Calculated properties

Compound & Symmetry & Case & measured & Method & Remark & Result \\
\hline
Fe5ZnO8 & F-43m & +2.4% uniaxial strain along [110], other dimensions held & - & PBE & - & largest spin moment on one atom 3.835 μB; energy relative to the unstrained cell 4.399 meV/atom; uniaxial stress, positive in tension 5.724 GPa \\
Rb5SeCl3 & P-62m & - & - & PBE+D3(BJ) & doubtful & hole mass (harmonic mean over directions) 1.793 m_e \\
RuFe$_2$Pd & P4/mmm, no. 123 & under biaxial strain of -2.4% in the (001) plane & - & vdW-DF-cx & doubtful & net magnetic moment 0.00 μB/atom \\
Fe3CoB2 & Fmm2 & +0.8% biaxial strain in the (010) plane & - & PET-OMat-S (machine-learned potential) & - & volume 9.0 Å³/atom \\
spinel Y$_2$CdS$_4$ & Fd-3m, no. 227 & at 1.5 GPa & Y2CdS4 (spinel, Fd-3m) at ambient pressure: a = 11.172 Å, density 3.94 g/cm³ (X-ray density) & r2SCAN & - & lattice constant a 11.17 Å; density 3.988 g/cm³; mean distance to the nearest neighbour 2.595 Å; shortest distance from Y to its first shell of neighbours 2.722 Å; longest distance from Y to its first shell of neighbours 2.722 Å; change in volume -2.078 % \\
GeBi2Te4 & - & sheet, +1.6% uniaxial strain in its plane, at right angles to a shortest lattice vector & - & PBE & - & electron affinity 4.34 eV \\
Al$_2$Ga$_2$SiO$_8$ & C2/m, no. 12 & +0.8% strain applied along the [100] axis & - & PBEsol & - & mean electron effective mass 0.38 m_e \\
Ba3O2Se & I4/mmm & - & - & SevenNet-0 (machine-learned potential) & without LO-TO splitting & highest zone-center phonon frequency 291 cm-1 \\
Ta$_2$NbN$_3$ & P-6, no. 174 & - & - & MACE-MPA-0 (machine-learned potential) & - & volume 11.4 Å³/atom \\
Au$_2$SiP$_2$ & Cmcm, no. 63 & at 1.5 GPa & - & PBE & - & volume 19.7 Å³/atom \\
ordered ZnS$_{0.5}$Se$_{0.5}$ & P3m1, no. 156 & +4.5% strain applied along the [11-20] axis & - & Stillinger-Weber (force field) & - & volume 21.8 Å³/atom \\
Cu3Au-type MnZn$_3$ & - & - & MnZn3 (α): ordered moment 2.5 μB (for Mn, neutron diffraction) & PBE & not the ground state & density of states within about 0.2 eV of the Fermi level 0.577 states/eV per atom; mean Fermi velocity 5.063 10⁵ m/s; spin polarisation near the Fermi level -30.75 %; largest spin moment on one atom 2.897 μB \\
TaVH & Cm, no. 8 & under biaxial strain of -1% in the (001) plane & - & r2SCAN & - & density of states within about 0.2 eV of the Fermi level 0.585 states/eV per atom; mean Fermi velocity 4.642 10⁵ m/s \\
RhCo$_4$Ag & P-6, no. 174 & (10-10) in-plane biaxial strain of +4.5%, no out-of-plane cell relaxation & - & PBEsol & - & density of states within about 0.2 eV of the Fermi level 1.000 states/eV per atom; spin polarisation near the Fermi level -68.85 %; largest spin moment on one atom 1.909 μB \\
SnBiGaTe$_4$ & - & isolated sheet, in the SnBiSbTe$_4$ lattice & - & PBE & doubtful & work function 4.83 eV \\
NiCu$_5$ & C2/m, no. 12 & under biaxial strain of +1% in the (001) plane & - & EAM (force field) & - & energy relative to the unstrained cell 1.988 meV/atom; mean in-plane stress, positive in tension 2.669 GPa \\
MoSTe & R3m, no. 160 & - & - & LDA & - & lowest optical phonon at the zone centre (negative if imaginary) 164.1 cm⁻¹ \\
PtRhCo$_2$ & P2/m, no. 10 & - & - & PBEsol & - & volume 13.0 Å³/atom \\
BeO & F-43m & +0.8% biaxial strain in the (111) plane & unstrained BeO (P63mc): volume 6.90 Å³/atom (diffraction) & PBE & - & volume 7.1 Å³/atom \\
ZrGeN$_2$ & P4/mmm, no. 123 & - & - & PBEsol & - & formation energy -0.64 eV/atom \\
BN (boron nitride) & - & isolated sheet, +1.5% equibiaxial in-plane strain & - & MACE-MPA-0 (machine-learned potential) & - & lowest optical phonon at the zone centre (negative if imaginary) 541.2 cm⁻¹ \\
Mg2ZnCl6 & C2/m & - & - & PET-OMAD-S+D3(BJ) (machine-learned potential) & without LO-TO splitting & highest zone-center phonon frequency 368 cm-1 \\
ordered WS$_{1.75}$Se$_{0.25}$ & P3m1, no. 156 & (0001) in-plane biaxial strain of +2.4%, no out-of-plane cell relaxation & - & PBE+D3(BJ) & - & lowest optical phonon at the zone centre (negative if imaginary) 17.50 cm⁻¹ \\
Y$_2$ZnO$_4$ & R3m, no. 160 & (11-20) in-plane biaxial strain of -4.5%, no out-of-plane cell relaxation & - & PBE & - & energy relative to the unstrained cell 50.75 meV/atom; mean in-plane stress, positive in tension -13.19 GPa \\